- Na2BaSnBr6 [#146]: PBEsol (remark: doubtful: two programs disagree under PBEsol) electron effective mass 1.40 m_0
- RbYSTe [#160]: PBEsol electron effective mass 0.50 m_0
- VZr2CN2 [#44]: r2SCAN+rVV10 V/N 11.2 Å³/atom
- GaAlP2 [#11]: HSE06 (remark: doubtful: it includes the strain energy of another functional's geometry) formation energy -0.40 eV/atom
- Zn3CdO2S2 [C2], +3% biaxial strain in the (001) plane, other dimensions held: r2SCAN+D4 calculated minimum direct energy gap 1.189 eV
- Ba3SiSe4O [#160]: PBEsol shear modulus (VRH average) 14.05 GPa, E_Hill 37.46 GPa, single-crystal elastic constant C11 74.22 GPa, single-crystal elastic constant C12 46.41 GPa, single-crystal elastic constant C13 23.24 GPa, single-crystal elastic constant C33 37.79 GPa
- atokite (Pd3Sn), +0.75% (111) biaxial strain: PBEsol V/N 15.8 Å³/atom [experiment: unstrained Pd3Sn (Pm-3m): volume 15.71 Å³/atom (diffraction)]
- TiPdAs [#189]: WC magnetization M 0.14 μ_B/atom
- TbSCl [#129]: SevenNet-0 (machine-learned potential) min. optical phonon freq. at Γ (imag. as negative) 54.12 cm^-1
- FrBiBr6 [#148], +1.5% (11-20) biaxial strain: mBEEF V/N 40.5 Å³/atom
- CaLaCu4 [#44]: PET-OMat-S (machine-learned potential) shear modulus (VRH average) 19.89 GPa, E_Hill 53.56 GPa, Hill-averaged Poisson ratio 0.346, aggregate compressional wave velocity V_P 3.700 km/s, polycrystalline shear wave velocity 1.793 km/s, θ_D from the mean sound velocity 223.4 K
- CsCl-type cobalt monosilicide, uniaxially strained by +0.5% along [001]: HSE06 V/N 10.5 Å³/atom
- Zr2SnS2Se4 [#156], uniaxially strained by -1.2% along [11-20]: TASK calculated minimum direct energy gap 1.451 eV
- Cs2HgClBr3 [#71], +1% biaxial strain in (100), no Poisson relaxation: PBEsol min. optical phonon freq. at Γ (imag. as negative) 27.13 cm^-1, mean clamped-ion dielectric constant 3.739, long-wavelength refractive index n_∞ averaged over polarisation directions 1.934
- Pb3CdS2Se2 [#160], applied [11-20]–[1-100] shear of +3.6%: HSE06 calculated minimum direct energy gap 1.088 eV, E_strained − E_unstrained 1.539 meV/atom, shearing stress (τ) 0.391 GPa
- In4P3As [#215]: PET-OMat-S+D3(BJ) (machine-learned potential) formation energy -0.18 eV/atom
- ZrSn2 [#140]: vdW-DF2 electronic DOS in a window of about ±0.2 eV centered on the Fermi energy 0.530 states/eV per atom
- alpha-quartz silicon(IV) oxide [#154], uniaxially strained by +0.5% along [0001]: SOGGA11-X calculated band-gap energy 9.62 eV [experiment: unstrained SiO2 (α-quartz, P3121): band gap 8.9 eV]
- Mg2CdZn2Se5 [R3m]: HSE06 calculated band-gap energy 2.19 eV
- Li2SrTe2 [#164]: mBEEF hole effective mass (harmonic mean over directions) 0.519 m_0
- Ga7P3As2Sb2 [#160]: r2SCAN V/N 23.3 Å³/atom
- monoclinic Cu2SiS3: HSE06 lattice parameter a 6.350 angstrom, b-axis length 11.23 angstrom, lattice parameter c 6.300 angstrom, mass density 3.904 g/cm^3, nearest-neighbor distance averaged over all atoms 2.178 angstrom, angle β between the conventional lattice vectors a and c 107.8 degrees [experiment: a = 5.29, c = 10.156 Å (low-temperature form, 298 K, on the paper's own axes), density 3.63 g/cm³ (low-temperature)]
- Pb7SnSe8 [Fm-3m]: PBEsol min. optical phonon freq. at Γ (imag. as negative) 33.40 cm^-1
- La4SnSe2S [I4/mmm]: HSE06 bulk modulus B 67 GPa